{"formula": "Sn2CuLi2", "case": "(001)-oriented slab, roughly 10 Å in thickness, outermost Li sites occupied by In", "xc": "HISS", "calculated band gap [eV]": 0.00}
{"formula": "Ga2Mo3TiC2(11-20)", "sg": "P3m1", "case": "7.6-Å-thick slab", "xc": "MS1", "calculated band gap [eV]": 0.00}
{"formula": "PdIrSi2", "sg": "Pmc2_1", "xc": "vdW-DF", "calculated band gap [eV]": 0.00}
{"formula": "CsBC2F8", "sg": "P21/m", "xc": "PBEsol", "calculated band gap [eV]": 6.49}
{"formula": "Pt5Co(010)", "sg": "Cmmm", "case": "5.8-Å-thick slab", "xc": "HSE06", "calculated band gap [eV]": 0.00}
{"formula": "Al4Co6Rh5Ag", "sg": "Cm", "xc": "r2SCAN", "remark": "doubtful: it relaxed to a cell whose proportions differ from the given one's by over 8%", "calculated band gap [eV]": 0.00}
{"formula": "orthorhombic SiAs2", "sg": "Pbam", "case": "atomically thin sheet, 1 ML", "xc": "evGW0@r2SCAN", "calculated band gap [eV]": 2.73}
{"formula": "Nb9Ta2", "sg": "C2/m", "xc": "r2SCAN", "calculated band gap [eV]": 0.00}
{"formula": "Fe2YbGe2(100)", "sg": "I4/mmm", "case": "7.7-Å-thick slab", "xc": "HSE06", "calculated band gap [eV]": 0.00, "experiment": "bulk Fe2YbGe2 (I4/mmm): band gap 0 eV (a metal, no gap)"}
{"formula": "InIr4Y5(110)", "sg": "P4/mmm", "case": "7.1-Å-thick slab", "xc": "HSE06", "calculated band gap [eV]": 0.00}
{"formula": "Ni2Zr3Ge4", "sg": "C2/m", "case": "(010) surface, 8.0 Å film", "xc": "HSEsol", "calculated band gap [eV]": 0.00}
{"formula": "VCo(10-10)", "sg": "P6_3/mmc", "case": "12.2-Å-thick slab", "xc": "PBEsol", "calculated band gap [eV]": 0.00}
{"formula": "AlCu6(11-20)", "sg": "R-3m", "case": "6.5-Å-thick slab", "xc": "HISS", "calculated band gap [eV]": 0.00}
{"formula": "ordered In0.25Al0.75P0.25As0.75(11-20)", "sg": "P3m1", "case": "10.1-Å-thick slab", "xc": "HISS", "calculated band gap [eV]": 2.24}
{"formula": "Li2KAsBr6(11-20)", "sg": "R-3", "case": "13.4-Å-thick slab", "xc": "TASK", "calculated band gap [eV]": 3.41}
{"formula": "Hf3Ti3CoSb2", "sg": "P-62m", "xc": "optB88-vdW", "calculated band gap [eV]": 0.00}
{"formula": "VHfGe(001)", "sg": "P4/nmm", "case": "21.6-Å-thick slab", "xc": "LDA", "calculated band gap [eV]": 0.00}
{"formula": "TaW2Mo", "sg": "F-43m", "case": "(110) surface, 6.7 Å film", "xc": "r2SCAN", "calculated band gap [eV]": 0.00}
{"formula": "Co6Nb6Ta(10-11)", "sg": "R-3m", "case": "12.6-Å-thick slab", "xc": "HSE06", "calculated band gap [eV]": 0.00}
{"formula": "PdIrHf2", "case": "(001)-oriented slab, thickness ≈ 9 Å, indices referred to the ordered cell, Co substituted for the outermost Ir", "xc": "r2SCAN", "calculated band gap [eV]": 0.00}
{"formula": "In4RuLa", "case": "(001)-oriented slab, thickness ≈ 15 Å, indices referred to the ordered cell, Sn substituted for the outermost In", "xc": "r2SCAN", "calculated band gap [eV]": 0.00}
{"formula": "ordered Ga2Se1.5Te1.5(010)", "sg": "Cm", "case": "8.1-Å-thick slab", "xc": "HSE06", "calculated band gap [eV]": 2.35}
{"formula": "Sc4IrCu2Al", "sg": "R-3m", "xc": "HSE06", "calculated band gap [eV]": 0.00}
{"formula": "ZrScN2(10-10)", "sg": "R-3m", "case": "9.2-Å-thick slab", "xc": "HISS", "calculated band gap [eV]": 0.00}
{"formula": "ScBaSi(101)", "sg": "P4/nmm", "case": "8.0-Å-thick slab", "xc": "LDA", "calculated band gap [eV]": 0.00}
{"formula": "Zn3Ag2Au6", "sg": "C2/m", "xc": "optB88-vdW", "calculated band gap [eV]": 0.00}
{"formula": "Sn2Cu", "sg": "Fm-3m", "xc": "PBEsol", "calculated band gap [eV]": 0.00}
{"formula": "Li3LaAs2", "sg": "P-3m1", "case": "(10-10) surface, 7.5 Å film", "xc": "HSE06", "calculated band gap [eV]": 1.05}
{"formula": "Cr7MnW4Ge2Si2", "sg": "Fmm2", "xc": "PBEsol", "calculated band gap [eV]": 0.00}
{"formula": "Ag4Zn5", "sg": "I4/mmm", "case": "(100) surface, 4.1 Å film", "xc": "HSE06", "calculated band gap [eV]": 0.00}
{"formula": "ordered Mg0.5Cd0.5S0.25Te0.75(010)", "sg": "Cm", "case": "6.7-Å-thick slab", "xc": "HSE06", "calculated band gap [eV]": 2.75}
{"formula": "PdSi", "sg": "P4/nmm", "xc": "TM", "calculated band gap [eV]": 0.00, "experiment": "PdSi (B31, Pnma): band gap 0 eV (a metal, no gap)"}